Simulation summary

Crystal	Space group	Case	Theory	Result	measured
triclinic C52H46O4	P-1, triclinic	pressure: 4 GPa	LDA	theoretical min. direct gap 1.811 eV	-
tetragonal LuLiO2	I4_1/amd, tetragonal	+0.75% biaxial strain parallel to (110)	HSE06	theoretical min. direct gap 5.675 eV	-
Rb2KAu3Sb2	R-3m	-	HSE06	theoretical min. direct gap 1.705 eV	-
tetragonal Be2Pb3S5	I4/mmm, tetragonal	-	HISS+SOC	theoretical min. direct gap 0.731 eV	-
delafossite ScCuO2	R-3m	+4.5% biaxial strain in the (11-20) plane, other dimensions held	HSE06	theoretical min. direct gap 3.787 eV; energy relative to the unstrained structure 56.03 meV/atom; average in-plane normal stress (+ tensile, − compressive) 14.39 GPa	unstrained ScCuO2 (3-layer polytype, R-3m): optical gap 3.88 eV (powder, UV-vis absorption spectra)
hexagonal LaSeH	P-6m2, hexagonal	-	GW (G0W0 from r²SCAN)	theoretical min. direct gap 3.666 eV	-
Cu2SnS2Te	Imm2	-	GW (G0W0 from HSE06)	theoretical min. direct gap 0.545 eV	-
tetragonal SeO3	P-42_1c, tetragonal	-	r²SCAN+D3(BJ)	theoretical min. direct gap 3.076 eV	-